Calculated properties

With PBEsol, we obtain for a (111)-oriented film of Mo (about 8 Å thick, with W for the outermost Mo) an average nearest-neighbor distance of 2.553 Å, a distance between the outermost atomic planes of 6.632 Å and a shortest interatomic distance between a substituted site and the remainder of the film of 2.447 Å.
Calculations on a two-dimensional crystal of alpha-PbO [P4/nmm] (3 layers) with HSE06@PBE yield a computed direct band gap of 3.019 eV. Experimentally, bulk PbO (P4/nmm) has a smallest direct gap of 2.84 eV (300 K, optical absorption).
Calculations on the (110) surface of PdF4 [I41md] (9.3 Å film) with HSE06 yield a computed direct band gap of 1.584 eV.
With r2SCAN, we obtain for a monoclinic ZrO<sub>2</sub>(010) slab (10.5 Å film) an ionization potential of 3.77 eV.